DFT results

PET-OMAD-S (machine-learned potential) gives TiPtSi (space group F-43m) (remark: without LO-TO splitting) an ω_max(Γ) of 301 1/cm. DFT (PBEsol) gives rock-salt PbTe (space group Fm-3m) (+1.5% biaxial strain in the (001) plane, other dimensions held) (remark: without LO-TO splitting) an ω_max(Γ) of 45 1/cm. In the lab, unstrained PbTe (rocksalt, Fm-3m) shows a highest zone-centre phonon of 31.46 cm⁻¹ (296 K, inelastic neutron scattering). PET-OMAD-S (machine-learned potential) gives cubic PdAsSe (space group #198) (remark: without LO-TO splitting) an ω_max(Γ) of 222 1/cm. WC gives trigonal PtCs₂C₂ (space group #164) (remark: without LO-TO splitting) an ω_max(Γ) of 1805 1/cm. As measured, it has a highest zone-centre phonon of 1835 cm⁻¹ (powder, Raman). PET-OMat-S (machine-learned potential) predicts that tetragonal W₂TaTi (space group #99) (remark: without LO-TO splitting) has an ω_max(Γ) of 258 1/cm. DFT (PBEsol) gives CsCl-type RuTi (biaxially strained by +3% in the (110) plane) (remark: without LO-TO splitting) an ω_max(Γ) of 225 1/cm. DFT (r2SCAN) gives hexagonal Na₃P (biaxially strained by -2% in the (0001) plane) (remark: without LO-TO splitting) an ω_max(Γ) of 262 1/cm. DFT (LDA) gives half-Heusler PtHfGe (remark: without LO-TO splitting) an ω_max(Γ) of 187 1/cm. PET-OMAD-S (machine-learned potential) gives ScAg2Mg (space group Fm-3m) (remark: without LO-TO splitting) an ω_max(Γ) of 240 1/cm. DFT (PBEsol) predicts that B2 CdSc (remark: without LO-TO splitting) has an ω_max(Γ) of 178 1/cm. DFT (PBE) predicts that α-Sn (space group Fd-3m) (-1% uniaxial strain along [111]) (remark: without LO-TO splitting) has an ω_max(Γ) of 181 1/cm. Measurements on Sn (diamond cubic (alpha-Sn), Fd-3m) find a highest zone-centre phonon of 198 cm⁻¹ (film, 300 K, Raman spectroscopy). PET-OMAD-S (machine-learned potential) predicts that tetragonal AlGa₂N₃ (space group #119) (remark: without LO-TO splitting) has an ω_max(Γ) of 724 1/cm. DFT (PBEsol) gives rock-salt SrSe (under an applied pressure of 6 GPa) (remark: without LO-TO splitting) an ω_max(Γ) of 168 1/cm. In experiments on SrSe (Fm-3m) at ambient pressure, the zone-centre TO phonon is 141 cm⁻¹. PET-OMAD-S (machine-learned potential) predicts that VW3N4 (space group P-6m2) (remark: without LO-TO splitting) has an ω_max(Γ) of 573 1/cm. PET-OMAD-S (machine-learned potential) predicts that AlB2-type LuB₂ (remark: without LO-TO splitting) has an ω_max(Γ) of 713 1/cm. PET-OMat-S (machine-learned potential) gives orthorhombic AlMo₃ (space group #71) (remark: without LO-TO splitting) an ω_max(Γ) of 351 1/cm. PET-MAD-S 1.6 (machine-learned potential) predicts that trigonal WTaN (space group #156) (remark: without LO-TO splitting) has an ω_max(Γ) of 552 1/cm. DFT (r2SCAN) gives hexagonal ordered Ta₀.₅Nb₀.₅C (space group #187) (remark: without LO-TO splitting) an ω_max(Γ) of 674 1/cm. DFT (PBEsol) predicts that rock-salt NbC (space group Fm-3m) (remark: without LO-TO splitting) has an ω_max(Γ) of 542 1/cm. Experiment gives it a zone-centre TO phonon of 17 THz, or 567 cm⁻¹ (zone-centre optical mode, TO and LO not distinguished). PET-OMAD-S (machine-learned potential) gives AlB2-type ScB₂ (space group #191) (remark: without LO-TO splitting) an ω_max(Γ) of 766 1/cm. DFT (PBEsol) gives MgZnSe2 (space group P3m1) (remark: without LO-TO splitting) an ω_max(Γ) of 292 1/cm. DFT (PBEsol) predicts that rhombohedral LaKO₂ (space group #166) (remark: without LO-TO splitting) has an ω_max(Γ) of 413 1/cm. DFT (PBEsol) gives half-Heusler SnAuMg (remark: without LO-TO splitting) an ω_max(Γ) of 211 1/cm. DFT (PBEsol) predicts that lonsdaleite Si (strained +1.5% in shear between [11̄00] and [112̄0]) (remark: without LO-TO splitting) has an ω_max(Γ) of 505 1/cm. Experiment gives unstrained Si (4-layer polytype, P63/mmc) a highest zone-centre phonon of 516 cm⁻¹ (powder, Raman at room temperature). DFT (PBEsol) predicts that hexagonal TaHfN₂ (space group #187) (remark: without LO-TO splitting) has an ω_max(Γ) of 659 1/cm. DFT (PBEsol) predicts that rhombohedral SnAuAg (space group #160) (remark: without LO-TO splitting) has an ω_max(Γ) of 148 1/cm. GFN1-xTB (tight binding) predicts that CaF2-type CoSi₂ (under an applied pressure of 5 GPa) (remark: without LO-TO splitting) has an ω_max(Γ) of 361 1/cm. DFT (LDA) gives wurtzite ZnS (+2.25% (0001) biaxial strain, out-of-plane dimension fixed) (remark: without LO-TO splitting) an ω_max(Γ) of 332 1/cm. In the lab, unstrained ZnS (F-43m) shows a highest zone-centre phonon of 278 cm⁻¹ (at 16 K, by Raman scattering). DFT (PBEsol) gives anatase TiO2 (space group I41/amd) (+3% biaxial strain in the (110) plane) (remark: without LO-TO splitting) an ω_max(Γ) of 624 1/cm. Experiment gives unstrained TiO2 (anatase, I41/amd) a highest zone-centre phonon of 639 cm⁻¹ (powder, Raman). PET-OMAD-S (machine-learned potential) gives WTiC (space group I-4m2) (remark: without LO-TO splitting) an ω_max(Γ) of 786 1/cm. DFT (PBEsol) predicts that trigonal RhCu (space group #164) (remark: without LO-TO splitting) has an ω_max(Γ) of 260 1/cm. DFT (PBEsol) gives trigonal V₂Ti₄CN (space group #164) (remark: without LO-TO splitting) an ω_max(Γ) of 645 1/cm.